1. Co2Se4Zn (C2/m, #12): r2SCAN+rVV10 (remark: without scattering by electrons) κ_lat along the a axis at 300 K from the phonon Boltzmann equation in r2SCAN 2.16 W m⁻¹ K⁻¹, b-axis lattice thermal conductivity at 300 K from the Boltzmann transport equation with r2SCAN 3.01 W m⁻¹ K⁻¹, phonon thermal conductivity along the c axis at 300 K from r2SCAN Boltzmann transport calculations 1.03 W m⁻¹ K⁻¹, average LTC at 300 K excluding isotope scattering, from r2SCAN Boltzmann transport calculations 2.08 W m⁻¹ K⁻¹, r2SCAN-BTE phonon thermal conductivity at 300 K, maximised over all directions 3.01 W m⁻¹ K⁻¹
2. CdP2Sn chalcopyrite: r2SCAN+rVV10 κ_lat along the a axis at 300 K from the phonon Boltzmann equation in r2SCAN 16.57 W m⁻¹ K⁻¹, b-axis lattice thermal conductivity at 300 K from the Boltzmann transport equation with r2SCAN 16.57 W m⁻¹ K⁻¹, phonon thermal conductivity along the c axis at 300 K from r2SCAN Boltzmann transport calculations 16.92 W m⁻¹ K⁻¹, cutoff MFP giving half of the total lattice thermal conductivity at 300 K by the BTE with the r2SCAN meta-GGA 312.0 nm, average LTC at 300 K excluding isotope scattering, from r2SCAN Boltzmann transport calculations 17.44 W m⁻¹ K⁻¹, proportion of heat-carrying phonon scattering due to four-phonon interactions in an r2SCAN BTE calculation at 300 K 19.0 %; vs observed: thermal conductivity 14 W/(m K) (chalcopyrite, 300 K)
3. half-Heusler BiPdY (F-43m, #216): DFT-r2SCAN κ_lat along the a axis at 300 K from the phonon Boltzmann equation in r2SCAN 6.05 W m⁻¹ K⁻¹, b-axis lattice thermal conductivity at 300 K from the Boltzmann transport equation with r2SCAN 6.05 W m⁻¹ K⁻¹, phonon thermal conductivity along the c axis at 300 K from r2SCAN Boltzmann transport calculations 6.05 W m⁻¹ K⁻¹, cutoff MFP giving half of the total lattice thermal conductivity at 300 K by the BTE with the r2SCAN meta-GGA 47.6 nm, average LTC at 300 K excluding isotope scattering, from r2SCAN Boltzmann transport calculations 6.12 W m⁻¹ K⁻¹, proportion of heat-carrying phonon scattering due to four-phonon interactions in an r2SCAN BTE calculation at 300 K 5.8 %
4. CaO6Pt3 (Immm, #71): DFT-r2SCAN (remark: without scattering by electrons) κ_lat along the a axis at 300 K from the phonon Boltzmann equation in r2SCAN 36.98 W m⁻¹ K⁻¹, b-axis lattice thermal conductivity at 300 K from the Boltzmann transport equation with r2SCAN 6.93 W m⁻¹ K⁻¹, phonon thermal conductivity along the c axis at 300 K from r2SCAN Boltzmann transport calculations 11.51 W m⁻¹ K⁻¹, average LTC at 300 K excluding isotope scattering, from r2SCAN Boltzmann transport calculations 18.71 W m⁻¹ K⁻¹, r2SCAN-BTE phonon thermal conductivity at 300 K, maximised over all directions 36.98 W m⁻¹ K⁻¹
5. AlO4Sb (I4_1md, #109): DFT-r2SCAN κ_lat along the a axis at 300 K from the phonon Boltzmann equation in r2SCAN 28.42 W m⁻¹ K⁻¹, b-axis lattice thermal conductivity at 300 K from the Boltzmann transport equation with r2SCAN 28.42 W m⁻¹ K⁻¹, phonon thermal conductivity along the c axis at 300 K from r2SCAN Boltzmann transport calculations 31.66 W m⁻¹ K⁻¹, cutoff MFP giving half of the total lattice thermal conductivity at 300 K by the BTE with the r2SCAN meta-GGA 84.6 nm, average LTC at 300 K excluding isotope scattering, from r2SCAN Boltzmann transport calculations 29.72 W m⁻¹ K⁻¹, proportion of heat-carrying phonon scattering due to four-phonon interactions in an r2SCAN BTE calculation at 300 K 2.0 %
6. N5PSi2Zn (P2_1, #4): DFT-r2SCAN κ_lat along the a axis at 300 K from the phonon Boltzmann equation in r2SCAN 14.07 W m⁻¹ K⁻¹, b-axis lattice thermal conductivity at 300 K from the Boltzmann transport equation with r2SCAN 20.65 W m⁻¹ K⁻¹, phonon thermal conductivity along the c axis at 300 K from r2SCAN Boltzmann transport calculations 18.40 W m⁻¹ K⁻¹, cutoff MFP giving half of the total lattice thermal conductivity at 300 K by the BTE with the r2SCAN meta-GGA 198.4 nm, average LTC at 300 K excluding isotope scattering, from r2SCAN Boltzmann transport calculations 18.33 W m⁻¹ K⁻¹, proportion of heat-carrying phonon scattering due to four-phonon interactions in an r2SCAN BTE calculation at 300 K 6.6 %
7. tetragonal zircon BiVO4 (I41/amd): DFT-r2SCAN κ_lat along the a axis at 300 K from the phonon Boltzmann equation in r2SCAN 1.60 W m⁻¹ K⁻¹, b-axis lattice thermal conductivity at 300 K from the Boltzmann transport equation with r2SCAN 1.60 W m⁻¹ K⁻¹, phonon thermal conductivity along the c axis at 300 K from r2SCAN Boltzmann transport calculations 2.50 W m⁻¹ K⁻¹, cutoff MFP giving half of the total lattice thermal conductivity at 300 K by the BTE with the r2SCAN meta-GGA 3.9 nm, average LTC at 300 K excluding isotope scattering, from r2SCAN Boltzmann transport calculations 1.90 W m⁻¹ K⁻¹, proportion of heat-carrying phonon scattering due to four-phonon interactions in an r2SCAN BTE calculation at 300 K 17.8 %; vs observed: BiVO4 (C2/c): thermal conductivity 1.74 W/(m K) (polycrystal, 96% dense, 295 K, laser flash diffusivity with DSC heat capacity)
8. ε-O5PV (Cc, #9): DFT-r2SCAN κ_lat along the a axis at 300 K from the phonon Boltzmann equation in r2SCAN 7.98 W m⁻¹ K⁻¹, b-axis lattice thermal conductivity at 300 K from the Boltzmann transport equation with r2SCAN 3.57 W m⁻¹ K⁻¹, phonon thermal conductivity along the c axis at 300 K from r2SCAN Boltzmann transport calculations 6.90 W m⁻¹ K⁻¹, cutoff MFP giving half of the total lattice thermal conductivity at 300 K by the BTE with the r2SCAN meta-GGA 21.6 nm, average LTC at 300 K excluding isotope scattering, from r2SCAN Boltzmann transport calculations 5.36 W m⁻¹ K⁻¹, proportion of heat-carrying phonon scattering due to four-phonon interactions in an r2SCAN BTE calculation at 300 K 15.2 %
9. Ca3CoN3 (P6_3/m, #176): DFT-r2SCAN (remark: without scattering by spins) κ_lat along the a axis at 300 K from the phonon Boltzmann equation in r2SCAN 7.37 W m⁻¹ K⁻¹, b-axis lattice thermal conductivity at 300 K from the Boltzmann transport equation with r2SCAN 7.37 W m⁻¹ K⁻¹, phonon thermal conductivity along the c axis at 300 K from r2SCAN Boltzmann transport calculations 10.58 W m⁻¹ K⁻¹, average LTC at 300 K excluding isotope scattering, from r2SCAN Boltzmann transport calculations 8.54 W m⁻¹ K⁻¹, r2SCAN-BTE phonon thermal conductivity at 300 K, maximised over all directions 10.58 W m⁻¹ K⁻¹
10. WMo3Se8 (P-6m2): r2SCAN+rVV10 κ_lat along the a axis at 300 K from the phonon Boltzmann equation in r2SCAN 50.19 W m⁻¹ K⁻¹, b-axis lattice thermal conductivity at 300 K from the Boltzmann transport equation with r2SCAN 50.19 W m⁻¹ K⁻¹, phonon thermal conductivity along the c axis at 300 K from r2SCAN Boltzmann transport calculations 1.42 W m⁻¹ K⁻¹, cutoff MFP giving half of the total lattice thermal conductivity at 300 K by the BTE with the r2SCAN meta-GGA 131.1 nm, average LTC at 300 K excluding isotope scattering, from r2SCAN Boltzmann transport calculations 37.14 W m⁻¹ K⁻¹, proportion of heat-carrying phonon scattering due to four-phonon interactions in an r2SCAN BTE calculation at 300 K 1.8 %
11. Cs2MgGeTe4 (I-42m): r2SCAN+rVV10 κ_lat along the a axis at 300 K from the phonon Boltzmann equation in r2SCAN 0.76 W m⁻¹ K⁻¹, b-axis lattice thermal conductivity at 300 K from the Boltzmann transport equation with r2SCAN 0.76 W m⁻¹ K⁻¹, phonon thermal conductivity along the c axis at 300 K from r2SCAN Boltzmann transport calculations 1.69 W m⁻¹ K⁻¹, cutoff MFP giving half of the total lattice thermal conductivity at 300 K by the BTE with the r2SCAN meta-GGA 13.6 nm, average LTC at 300 K excluding isotope scattering, from r2SCAN Boltzmann transport calculations 1.09 W m⁻¹ K⁻¹, proportion of heat-carrying phonon scattering due to four-phonon interactions in an r2SCAN BTE calculation at 300 K 9.1 %
12. Cu2S2Se2SnZn (Fmm2, #42): DFT-r2SCAN κ_lat along the a axis at 300 K from the phonon Boltzmann equation in r2SCAN 7.32 W m⁻¹ K⁻¹, b-axis lattice thermal conductivity at 300 K from the Boltzmann transport equation with r2SCAN 8.14 W m⁻¹ K⁻¹, phonon thermal conductivity along the c axis at 300 K from r2SCAN Boltzmann transport calculations 6.14 W m⁻¹ K⁻¹, cutoff MFP giving half of the total lattice thermal conductivity at 300 K by the BTE with the r2SCAN meta-GGA 198.8 nm, average LTC at 300 K excluding isotope scattering, from r2SCAN Boltzmann transport calculations 7.29 W m⁻¹ K⁻¹, proportion of heat-carrying phonon scattering due to four-phonon interactions in an r2SCAN BTE calculation at 300 K 17.0 %
13. BeCu2S4Si (I-42m, #121): DFT-r2SCAN κ_lat along the a axis at 300 K from the phonon Boltzmann equation in r2SCAN 10.45 W m⁻¹ K⁻¹, b-axis lattice thermal conductivity at 300 K from the Boltzmann transport equation with r2SCAN 10.45 W m⁻¹ K⁻¹, phonon thermal conductivity along the c axis at 300 K from r2SCAN Boltzmann transport calculations 9.19 W m⁻¹ K⁻¹, cutoff MFP giving half of the total lattice thermal conductivity at 300 K by the BTE with the r2SCAN meta-GGA 124.9 nm, average LTC at 300 K excluding isotope scattering, from r2SCAN Boltzmann transport calculations 10.12 W m⁻¹ K⁻¹, proportion of heat-carrying phonon scattering due to four-phonon interactions in an r2SCAN BTE calculation at 300 K 11.4 %
14. Cu2SeSiTe2 (Cmc2_1, #36): DFT-r2SCAN κ_lat along the a axis at 300 K from the phonon Boltzmann equation in r2SCAN 4.93 W m⁻¹ K⁻¹, b-axis lattice thermal conductivity at 300 K from the Boltzmann transport equation with r2SCAN 4.82 W m⁻¹ K⁻¹, phonon thermal conductivity along the c axis at 300 K from r2SCAN Boltzmann transport calculations 5.17 W m⁻¹ K⁻¹, cutoff MFP giving half of the total lattice thermal conductivity at 300 K by the BTE with the r2SCAN meta-GGA 119.1 nm, average LTC at 300 K excluding isotope scattering, from r2SCAN Boltzmann transport calculations 5.06 W m⁻¹ K⁻¹, proportion of heat-carrying phonon scattering due to four-phonon interactions in an r2SCAN BTE calculation at 300 K 12.8 %
15. orthorhombic ZnGeN2 (Pna21): DFT-r2SCAN κ_lat along the a axis at 300 K from the phonon Boltzmann equation in r2SCAN 60.82 W m⁻¹ K⁻¹, b-axis lattice thermal conductivity at 300 K from the Boltzmann transport equation with r2SCAN 62.92 W m⁻¹ K⁻¹, phonon thermal conductivity along the c axis at 300 K from r2SCAN Boltzmann transport calculations 65.20 W m⁻¹ K⁻¹, cutoff MFP giving half of the total lattice thermal conductivity at 300 K by the BTE with the r2SCAN meta-GGA 450.8 nm, average LTC at 300 K excluding isotope scattering, from r2SCAN Boltzmann transport calculations 68.01 W m⁻¹ K⁻¹, proportion of heat-carrying phonon scattering due to four-phonon interactions in an r2SCAN BTE calculation at 300 K 3.6 %
16. HfO4Sn (Pmmm, #47): DFT-r2SCAN κ_lat along the a axis at 300 K from the phonon Boltzmann equation in r2SCAN 22.97 W m⁻¹ K⁻¹, b-axis lattice thermal conductivity at 300 K from the Boltzmann transport equation with r2SCAN 20.46 W m⁻¹ K⁻¹, phonon thermal conductivity along the c axis at 300 K from r2SCAN Boltzmann transport calculations 37.16 W m⁻¹ K⁻¹, cutoff MFP giving half of the total lattice thermal conductivity at 300 K by the BTE with the r2SCAN meta-GGA 52.8 nm, average LTC at 300 K excluding isotope scattering, from r2SCAN Boltzmann transport calculations 27.43 W m⁻¹ K⁻¹, proportion of heat-carrying phonon scattering due to four-phonon interactions in an r2SCAN BTE calculation at 300 K 4.5 %